Ce2Pt4ZnSn3 (P-4m2), -2.25% biaxial strain in the (110) plane by PET-OMat-S (machine-learned potential) -> mean atomic volume 22.2 Å³/atom
ZrTaSn2S8 (P2/m), +1.2% biaxial strain in the (100) plane by rev-vdW-DF2 -> mean atomic volume 22.7 Å³/atom
Ru5Rh3 (Im-3m) by PET-OMat-S (machine-learned potential) -> mean atomic volume 14.3 Å³/atom
V2SSe3 (No. 25) by rVV10 -> mean atomic volume 20.3 Å³/atom
Y5CSe4 (No. 87) by DFT-LDA -> mean atomic volume 21.1 Å³/atom
GaAl3P4 (No. 38) by HSE06 hybrid DFT -> mean atomic volume 20.4 Å³/atom
Po3AsP (No. 13) by r2SCAN+D3(BJ) -> mean atomic volume 29.5 Å³/atom
Ti3SbO2 (No. 164), under 3 GPa by LDA+U -> mean atomic volume 12.2 Å³/atom
Al5Ga3N8 (No. 21), ε_[100] = -1.5%, uniaxial by HSE06 hybrid DFT -> mean atomic volume 8.6 Å³/atom
Sc2AsTe (No. 166), ε_[11-20] = +2%, uniaxial by CHGNet 0.3.0 (machine-learned potential) -> mean atomic volume 23.4 Å³/atom
carbon dioxide-III (No. 64) by DFT-LDA -> mean atomic volume 12.4 Å³/atom [experiment: CO2 (Pa-3): volume = 14.82 Å³/atom (150 K, diffraction)]
C16H4Br4N4 (No. 2), (100) biaxial strain, ε = +1.2% by HSE06+D3 -> mean atomic volume 14.4 Å³/atom
V4Ga2GeC (No. 164) by SevenNet-l3i5 (machine-learned potential) -> mean atomic volume 13.4 Å³/atom
cadmium(II) selenide (No. 136), (100) biaxial strain, ε = +1.5% by HSE06 hybrid DFT -> mean atomic volume 30.7 Å³/atom [experiment: unstrained CdSe (P63mc): volume = 28.05 Å³/atom (diffraction)]
hafnium trisulphide (No. 11), ε_[100] = -3%, uniaxial by DFT-LDA -> mean atomic volume 18.4 Å³/atom
RbZnCrF6 (No. 149) by r2SCAN meta-GGA -> mean atomic volume 16.3 Å³/atom
ScGa2AlN4 (No. 6), under 2 GPa by DFT (PBEsol) -> mean atomic volume 11.7 Å³/atom
PdPt3In4 (No. 229), ε_[110] = +1.5%, uniaxial by r2SCAN meta-GGA -> mean atomic volume 17.7 Å³/atom
ScNi2Si3 (I4/mmm), +2% uniaxial strain along [100] by N12 -> mean atomic volume 13.7 Å³/atom
cubic perovskite lanthanum aluminum oxide by DFT (PBEsol) -> mean atomic volume 10.7 Å³/atom [experiment: volume = 11.08 Å³/atom (diffraction)]
ScB4As5 (I-4) by r2SCAN meta-GGA -> mean atomic volume 16.2 Å³/atom
BiSbTe2Se2 (Cm), at 0.5 GPa by PET-OMAD-S (machine-learned potential) (remark: doubtful: it relaxed to a cell whose proportions differ from the given one's by over 8%) -> mean atomic volume 28.4 Å³/atom
HfNiSi2 (No. 63) by MACE-MPA-0 (machine-learned potential) -> mean atomic volume 14.6 Å³/atom
Sc2GeTe (No. 194) by DFT (PBEsol) -> mean atomic volume 22.5 Å³/atom